DFT results

* GaAlN2 (space group #160), (11-20) surface, 7.8 Å thick film: HSE06 hybrid DFT ionization energy 6.25 eV
* Cu, Co(Cu) defect, 1 of 27 replaced: optB88-vdW density of states within about 0.4 eV of the Fermi level 0.374 states/eV per atom, net spin moment of the cell 0.007 μB, largest spin moment on one atom 0.007 μB
* ZnF2, (001)-cut slab, thickness of about 8 Å, with substitution of the outermost Zn by Hg: DFT-LDA electron affinity 5.03 eV
* Cd2ZnS2Se (space group #44), (100) surface, 4.1 Å thick film: PBE+D3(BJ) ionization energy 5.84 eV
* In3SbPAs (space group #156): DFT-LDA volume 28.7 Å³/atom
* AlN, (10-10) surface, 13.6 Å thick film: r2SCAN meta-GGA ionization energy 5.80 eV; vs observed: AlN (P63mc): ionisation energy 9.5 eV (air-exposed epitaxial film, unchanged after sputter and anneal, synchrotron ARUPS)
* SnSiGe2 (space group #156), Sb(Sn) defect, 1 of 9 replaced: PET-OMat-S (machine-learned potential) substitution energy 0.25 eV
* WMo2ReS8 (space group Pm): DFT-LDA (remark: doubtful: it includes the strain energy of another functional's geometry) formation energy -0.91 eV/atom
* HfSTe, 2D sheet: DFT (PBEsol) (remark: doubtful) work function 4.68 eV
* RbKBr2 (space group P4/mmm): DFT-LDA volume 29.9 Å³/atom
* Hf2ZrS6 (space group #162), 2D sheet, 4-layer-thick film: HSE06@PBE electron affinity 4.92 eV
* In2PSb (space group #166): DFT (PBE) density of states within about 0.2 eV of the Fermi level 0.493 states/eV per atom, mean Fermi velocity 7.702 10⁵ m/s, shear modulus (Hill average) 20.62 GPa, Young's modulus (Hill average) 55.14 GPa, elastic constant C11 84.17 GPa, elastic constant C12 45.70 GPa
* ZrTi2O (space group #65), V(Zr)^{0} defect (4-fold site), 32 atoms per supercell: DFT (PBE) mean outward shift of the defect site's first shell of neighbours 0.075 Å, largest shift of a host atom 0.085 Å
* 2H-WSSe, 2D sheet, 2-layer-thick film: rev-vdW-DF2 (remark: doubtful) electron affinity 3.44 eV
* β-Si3N4, (0001) surface, 4.3 Å thick film: HSE06@PBE computed band gap 2.67 eV; vs observed: bulk Si3N4 (amorphous): band gap 5.0 eV (298 K)
* Ta3S2O2 (space group #6): DFT (PBE) density 8.959 g/cm³, mean distance to the nearest neighbour 2.253 Å, lattice constant a 9.020 Å, lattice constant b 3.120 Å, lattice constant c 9.194 Å, β of the conventional cell 113.7 °
* Al2GaPSb2 (space group #119): DFT (PBEsol) mean electron effective mass 0.08 m_e
* GeBiSbTe4 (space group #160), 2D sheet, 2-layer-thick film: r²SCAN+rVV10 (remark: doubtful) electron affinity 4.26 eV
* Na2HgO2 (space group #139): DFT (PBE) lattice constant a 3.467 Å, lattice constant c 13.48 Å, density 5.710 g/cm³, mean distance to the nearest neighbour 2.144 Å, shortest distance between two atoms 2.003 Å; vs observed: a = 3.42, c = 13.32 Å (diffraction)
* ZrTi2N3 (space group #164): DFT (PBE) density of states within about 0.2 eV of the Fermi level 0.361 states/eV per atom
* Ru2P (space group Pnma), (010) surface, 5.8 Å film: DFT (PBEsol) density of states within about 0.2 eV of the Fermi level 1.125 states/eV per atom
* Hf2ZrSe6, 2D sheet: DFT (PBEsol) lattice constant a 3.725 Å, lattice constant b 19.31 Å, height between the outermost atoms 3.155 Å
* spinel LiTi2O4, B(O) defect, x_B = 12.5%: r2SCAN meta-GGA density of states within about 0.4 eV of the Fermi level 0.314 states/eV per atom
* TaNbC2 (space group #187), Hf(Nb) defect, 1 of 8 replaced: r2SCAN meta-GGA (remark: doubtful) density of states within about 0.4 eV of the Fermi level 0.352 states/eV per atom
* Al2O3 (space group #148), (11-20) surface, 9.6 Å thick film: DFT-LDA (remark: doubtful: it includes the strain energy of another functional's geometry) surface energy 2.26 J/m2; vs observed: Al2O3 (phase not stated): mean surface energy 0.905 J/m² (face)
* Bi2O2Te (space group #139): PBE+D3(BJ) volume 20.4 Å³/atom
* BiSb3S3Te3 (space group #8), 2D sheet, 1 monolayer: r²SCAN+D3(BJ) cleavage energy 0.30 J/m2
* Nb2CAl MAX phase (space group P63/mmc), neutral Al vacancy, 32-atom cell: r²SCAN+SOC density of states within about 0.4 eV of the Fermi level 0.429 states/eV per atom
* hexagonal Ce2O3, (0001) surface, 5.9 Å thick film: revPBE work function 2.43 eV; vs observed: Ce2O3 (phase not stated): work function 3.21 eV (1700 K, effective work function, thermionic emission)
* Pt5NiGe3Si (space group #38), Sb(Ge) defect (7-fold site), 1 of 9 replaced: DFT (PBE) density of states within about 0.4 eV of the Fermi level 0.393 states/eV per atom
* BaCl2 (space group Pnma), neutral Ba vacancy, 24-atom cell: HSE06@PBE (remark: doubtful) computed widest gap near the Fermi level 3.633 eV
* TaVO5 (space group #11), (010) surface, 9.3 Å thick film: DFT (PBEsol) ionization energy 6.37 eV